Crystal, Space group, Case, Method, Result, experiment
inverse spinel In2MgO4, Imma, -, r²SCAN, theoretical density 6.03 g/cm^3; E_compound − E_competing phases 33 meV atom⁻¹; energy of cohesion 4.68 eV per atom, -
Y2Zn2Te, P-6m2, (11-24) surface, r²SCAN, vacuum work function 3.49 eV, -
wurtzite GaAs, -, -, HSE06, calculated direct band gap 1.29 eV; calculated band gap with SOC 1.17 eV; theoretical density 5.24 g/cm^3; E_compound − E_competing phases 11 meV atom⁻¹, "GaAs (F-43m): density = 5.3 g/cm³ (298 K); GaAs (phase not stated): band gap = 1.43 eV (low-temperature grown); GaAs (zincblende, F-43m): band gap = 1.43 eV"
Sc3MgAl, Cmcm, -, r²SCAN, total magnetic moment per atom 0.19 μ_B/atom, -
H12O4HfWF12, C2/m, -, HSE06, calculated band-gap energy 2.34 eV, -
Ti2HfN, C2221, -, r²SCAN, theoretical density 8.00 g/cm^3; E_compound − E_competing phases 45 meV atom⁻¹; energy of cohesion 6.20 eV per atom; electronic density of states at the Fermi level N(E_F) 0.45 per eV per atom, -
Hf3GaC2, P63/mmc, -, r²SCAN, ΔH_f -0.95 eV per atom, -
Cu5Pd6Ta, Cmmm, -, r²SCAN, bulk modulus K 182 GPa, -
chalcopyrite-type SnZnSb2, -, -, HSE06, total magnetic moment per atom 0.00 μ_B/atom, -
Ga3MgEu2, Cm, -, HSE06, average volume per atom 24.6 Å^3/atom, -
Co2Sr3O7, Ccce, -, r²SCAN, average volume per atom 12.0 Å^3/atom, -
Ti6ON2, P42/mnm, (2 1 1)-oriented surface, r²SCAN, specific surface energy 2.53 J/m^2, -
1:2 ordered perovskite Nb2CaBa3O9, -, -, DD-RSH-CAM with spin-orbit coupling, calculated lowest direct band-to-band transition energy minus band gap in DD-RSH-CAM 0.15 eV, -
V2Ru, I4/mmm, (105) surface, r²SCAN, specific surface energy 3.17 J/m^2, -
Ga4HgP4Se, R3m, Si substituting for P (Si_P), "the study of a defect (r2SCAN, against HSE06's band edges)", "defect formation energy E_f (E_F at midgap, most favorable chemical potentials) 1.46 eV", -
InSeS, P21/c, -, G₀W₀@r2SCAN (with r2SCAN's spin-orbit coupling added), "smallest direct bandgap in single-shot GW (G₀W₀) with spin–orbit effects 2.52 eV; calculated E_g,dir − E_g (G0W0+SOC) 0.30 eV", -
thorium brannerite (Ti2ThO6), -, -, "derived from HSE06, and from the study of self-trapping (r2SCAN, with the carrier's self-interaction removed)", calculated E_g − STH level depth 2.89 eV, -
KAsSe2, Cc, -, r2SCAN+rVV10, total magnetic moment per atom 0.00 μ_B/atom, -
Co4Gd8Ba5O21, I4/m, -, r2SCAN+U, average volume per atom 14.7 Å^3/atom, "volume = 14.65 Å³/atom (298 K, diffraction)"
Gd2Si2O7, P21/c, -, "r2SCAN (on a learned potential's structures, which DFT didn't relax again where its forces were small, with any size correction from that potential's own relaxations)", hydrogen interstitial migration energy along the most favorable pathway 1.077 eV, -
tetragonal ZrOS, P4/nmm, -, DD-RSH-CAM with spin-orbit coupling, calculated band-gap energy 1.57 eV, -
YSiI, P-3m1, -, r2SCAN+rVV10, bulk modulus K 34 GPa, -
Mo7SF48, Im-3m, (211) surface, r2SCAN+rVV10, specific surface energy 1.24 J/m^2, -
V5Mg8O16, P1, -, r²SCAN, bulk modulus K 168 GPa, -
rocksalt ScSe, -, -, r²SCAN, theoretical density 5.06 g/cm^3; energy of cohesion 5.08 eV per atom; electronic density of states at the Fermi level N(E_F) 0.599 per eV per atom, -
TlLa2CuW4O16, P1, -, HSE06, average volume per atom 14.5 Å^3/atom, -
ZnCaSi, P-6m2, (10-12)-oriented surface, r²SCAN, specific surface energy 1.05 J/m^2, -
CoP, Pnma, "(0 1 1)-oriented surface, sites: 1", "RPA, on RPBE's structures", RPA adsorption energy of H -0.14 eV; RPA adsorption energy of O 0.44 eV; adsorption energy difference (H minus O) in the random phase approximation -0.58 eV, -
LiTi3Te6, P-31m, -, r2SCAN+rVV10, bulk modulus K 32 GPa, -
La4Ti3O12, R-3, interstitial Ni, "the study of a defect (r2SCAN, against HSE06's band edges)", "defect formation energy E_f (E_F at midgap, most favorable chemical potentials) 0.20 eV; midgap interstitial formation energy E_form relative to the elemental phase 0.20 eV", -
Zr4CN3, R-3m, (01-15)-oriented surface, r²SCAN, specific surface energy 1.95 J/m^2, -
WMgLaNaO6, C2/m, (0 0 1)-oriented surface, r²SCAN, specific surface energy 0.82 J/m^2, -